Benchmark for Sn3PO4F3 (R3)

Lattice constant c
- calculated, PBE: 4.72 Å
- calculated, PBEsol: 4.623 Å
- calculated, r2SCAN: 4.641 Å
- expt.: 4.627 Å (single crystal, 295 K, single-crystal X-ray diffraction)
- expt.: 4.69 Å (diffraction)

Band gap
- calculated, r²SCAN+rVV10: 4.11 eV
- calculated, DSH: 5.91 eV
- calculated, B1WC: 4.87 eV
- calculated, HSE06: 4.88 eV
- calculated, LDA: 3.68 eV
- calculated, LAK: 4.17 eV
- calculated, vdW-DF-cx: 3.47 eV
- calculated, r2SCAN: 4.28 eV
- calculated, PBE: 3.86 eV
- calculated, HSE06@PBE: 4.82 eV
- calculated, GW (G0W0 from r²SCAN): 6.19 eV
- calculated, PBE0@PBE: 5.53 eV
- calculated, vdW-DF2: 3.80 eV
- calculated, PBEsol: 3.73 eV
- expt.: 4.31 eV (optical gap, at room temperature, by diffuse reflectance, on a powder)